At the PBEsol ΔSCF, scaled to measurement level, CaGd2Al4SiO12 (space group I41/acd, No. 142) (site: Ca) shows an energy of Ce³⁺'s lowest 4f-5d absorption of 2.57 eV and an energy of Ce³⁺'s 5d-4f emission of 2.28 eV.

According to G0W0 from r2SCAN, before the exciton, Ca9CdO10 (space group Cmmm, No. 65) has a calculated band gap by G0W0, before the exciton of 4.32 eV.

According to r²SCAN, a neutral V_N center in lanthanum tungsten nitride (LaWN3) (space group R3c, No. 161) (N-rich) has a defect formation energy of 1.69 eV.

According to r²SCAN, Sc4Zr6C8SCl3 (space group P-3m1, No. 164) has an energy of formation of -1.27 eV/atom.